{"compound": "SrBi2Nb2O9 (strontium bismuth niobate)", "space_group": "Cmc2_1", "system": "single point on the r2SCAN geometry", "method": "QSGW", "calculated least direct gap [eV]": 4.82, "lab value": "band gap 3.43 eV (orthorhombic)"}
{"compound": "monoclinic thallium gallium diselenide", "method": "BEEF-vdW", "volume [Å³ per atom]": 30.8, "lab value": "volume 28.00 Å³/atom (diffraction)"}
{"compound": "Sr2Co2O5", "space_group": "Ima2", "method": "DFT (r2SCAN)", "cohesive energy [eV per atom]": 5.13}
{"compound": "Zn3In2S6", "space_group": "P3m1", "method": "rVV10", "formation energy [eV per atom]": -0.68}